{"formula": "HgGa4As4S", "sg": "Cm", "case": "point defect Va(Ga)^{×} (site 3 of 4), supercell of 30 atoms", "xc": "PBEsol", "calculated electronic gap between occupied and empty levels [eV]": 0.000}
{"formula": "Cu3P2O8", "sg": "R3", "xc": "HSE06", "remark": "not the ground state", "calculated electronic gap between occupied and empty levels [eV]": 3.372, "maximum atom-resolved spin moment [μ_B]": 0.778, "lab value": "Cu3P2O8 (P-1): ordered moment = 0.68 μB (for Cu)"}